Crystal	Space group	Case	Theory	Remark	Result	experimental value
ZrAuCd2	P4/mmm	-	PBEsol	-	density of states within about 0.2 eV of the Fermi energy 0.815 states/eV per atom; average vF 4.370 10⁵ m/s	-
ScAs3Se6	R3m	-	mBEEF	-	hole effective mass mh* harmonically averaged over directions 0.624 m_e	-
Cs₃TlF₄	R3m, no. 160	under biaxial strain of -1% in the (0001) plane	PET-MAD-S 1.6 (machine-learned potential)	-	volume 26.1 A^3/atom	-
Ba₂CaSnSe₃S	Pm, no. 6	-	optB88-vdW	-	lowest ω_opt(Γ) (< 0 if imaginary) 46.51 cm^-1	-
FeNi₂Te₃	R-3c, no. 167	-	PBEsol	-	density of states within about 0.4 eV of the Fermi energy 0.759 states/eV per atom; DOS spin polarization near EF -3.77 %; isotropic shear modulus μ (Hill approximation) 52.27 GPa; E_VRH 135.7 GPa; maximum phonon frequency at Γ (simulation cell) 236.2 cm^-1; maximum spin magnetic moment on a single atom 0.557 μ_B	-
Zr6CO5	P4/mmm	-	TM	-	volume 12.9 A^3/atom	-
Na₄ZnAs₂	R-3m, no. 166	under biaxial strain of -2.4% in the (0001) plane	r2SCAN0	-	computed Eg 2.11 eV	-
Al₂S₃	I4₁md, no. 109	-	r2SCAN	without LO-TO splitting	highest-frequency Γ mode without LO–TO splitting 542 cm^-1	-
RbSnInBr₂Cl₄	C2, no. 5	-	HSE06	doubtful: the cell and its end members may not have kept one structure	formation energy referenced to the P312 phases of RbSnInCl₆ and RbSnInBr₆ -0.139 meV/atom	-
Zn2Cd3SSe4	Imm2	+1.5% biaxial strain in the (001) plane, other dimensions held	HSE06	-	lowest ω_opt(Γ) (< 0 if imaginary) 41.91 cm^-1	-
MgZn₂O₃	I-4m2, no. 119	at a pressure of 15 GPa	PBEsol	-	computed Eg 1.62 eV	MgZn2O3 (alloy, P63mc): band gap = 3.99 eV (film, optical transmission)
CrCu₂Pd	P4/mmm, no. 123	in the CrPt₂Pd lattice	MACE-MPA-0 (machine-learned potential)	without LO-TO splitting	highest-frequency Γ mode without LO–TO splitting 188 cm^-1	-
MgAlIn₂	I-4m2, no. 119	-	MACE-MPA-0 (machine-learned potential)	-	second-order elastic constant C44 7.65 GPa; Poisson's ratio (Voigt–Reuss–Hill average) 0.401; isotropic aggregate VP 3.330 km s⁻¹; transverse wave speed cT in a polycrystalline solid 1.353 km s⁻¹; Debye temperature from elastic constants 160.6 K	-
In4Al2P3Sb3	P3m1	-	r2SCAN	-	formation energy -0.30 eV per atom	-
Sr₂Au	Fm-3m, no. 225	-	LDA	without LO-TO splitting	highest-frequency Γ mode without LO–TO splitting 128 cm^-1	-
Cd₃MnSe₄	R3m, no. 160	-	LDA	not the ground state	maximum spin magnetic moment on a single atom 4.689 μ_B	-
Sr2Ir2AlSi	P4mm	-3% biaxial strain in the (001) plane	PBEsol	-	volume 22.5 A^3/atom	-
TiV₂CN₂	P3m1, no. 156	in the TiW₂CN₂ lattice	r2SCAN	-	mean nearest-neighbor separation 2.140 Å; V-site bond length averaged over the 6 nearest neighbours 2.143 Å	-
TiSi₄C₅	P3m1, no. 156	-	PET-MAD-S 1.6 (machine-learned potential)	-	volume 10.9 A^3/atom	-
MgY2Au	P4/mmm	-	PBEsol	-	bulk modulus K 59 GPa	-
alpha-MoCl₃	-	-	r2SCAN+rVV10	-	unit-cell edge length a 6.097 Å; b lattice parameter 9.937 Å; cell length c 6.308 Å; theoretical density 3.705 g/cc; mean nearest-neighbor separation 2.422 Å; lattice parameter β (conventional cell) 108.4 °	a = 6.112, b = 9.782, c = 6.315 Å (300 K, powder X-ray diffraction, on the paper's own axes), density = 3.74 g/cm³ (α)
MnCo₂Sn₃	Cmmm, no. 65	under biaxial strain of +2% in the (100) plane	PBEsol+DMFT	-	largest lasting magnetic moment of any d shell in the paramagnetic regime 3.033 μ_B; maximum short-time (τ = 0) d-shell moment 3.274 μ_B	-
AlAs	-	under biaxial strain of +1.5% in the (110) plane	HISS	-	computed Eg 2.28 eV	unstrained AlAs (F-43m): band gap = 2.16 eV (approximate)
Zn5OSe4	I-4m2	-	HSE06	-	lowest ω_opt(Γ) (< 0 if imaginary) 50.46 cm^-1	-
LaBiO₂Se	P2₁/m, no. 11	uniaxial strain ∥ [001]: -1.5%	r2SCAN	-	unit-cell edge length a 6.859 Å; b lattice parameter 4.128 Å; cell length c 7.761 Å; theoretical density 7.217 g/cc; mean nearest-neighbor separation 2.463 Å; shortest La nearest-neighbour distance 2.384 Å	-
SrBi₂O₄	R-3m, no. 166	uniaxial strain ∥ [11-20]: +4.5%	rVV10	-	cell length c 29.39 Å; theoretical density 6.830 g/cc; mean nearest-neighbor separation 2.193 Å; shortest Sr nearest-neighbour distance 2.543 Å; longest Sr bond length in the first coordination shell 2.608 Å; average strain perpendicular to the loading direction -2.120 %	unstrained SrBi2O4 (C2/m): density = 7.392 g/cm³ (from XRD lattice parameters)
Cu₂Se	P4₃2₁2, no. 96	in the Cu₂S lattice	HSE06	-	computed lowest direct bandgap 1.741 eV	unstrained Cu2Se (α, Fm-3m): band gap = 1.25 eV
Hf₃ZrSb₂	C2/m, no. 12	-	HSE06	-	computed Eg 0.00 eV	-
GaY2BP4	Pm	on the lattice of GaIn2BP4	PBEsol	doubtful: this method may have relaxed the cell to another structure than the given one	lowest ω_opt(Γ) (< 0 if imaginary) 43.53 cm^-1	-
TaW₃N₄	Amm2, no. 38	-	HSE03+SOC	-	computed Eg 0.00 eV	-
6H-SiC	P6₃mc, no. 186	under biaxial strain of +2% in the (11-20) plane	r2SCAN	-	strain component in the direction normal to (11-20) -0.532 %	-
MgAuCu₂	I-4m2, no. 119	-	EAM (force field)	-	second-order elastic constant C11 125.0 GPa; second-order elastic constant C12 136.8 GPa; second-order elastic constant C13 106.0 GPa; second-order elastic constant C33 153.9 GPa; second-order elastic constant C44 37.71 GPa	-